Compound & Space group & System & measured & Method & Volume [Å³ per atom] \\
\hline
AgNi2In & P4/mmm & - & - & PBE & 14.8 \\
ordered Hf$_{0.5}$Zr$_{0.5}$VRe & Imm2 & (1,1) superlattice & - & PET-OMAD-S (machine-learned potential) & 16.4 \\
BiNaTeSe & P3m1 & (2,2) superlattice & - & PBE & 38.7 \\
PbCl$_2$ & Fm$\bar{3}$m & - & PbCl2 (Pnma): volume = 25.91 Å³/atom (diffraction) & PBEsol & 27.6 \\
WZrSSe$_3$ & P3m1 & (4,4) superlattice & - & rVV10 & 22.9 \\
PdNi & P$\bar{6}$m2 & (1,1) superlattice & - & PBEsol & 12.8 \\
ZnHgSiS$_4$ & I$\bar{4}$ & - & - & PBEsol & 21.2 \\
fcc Cu & - & - & volume = 11.58 Å³/atom (diffraction) & EAM (force field) & 11.8 \\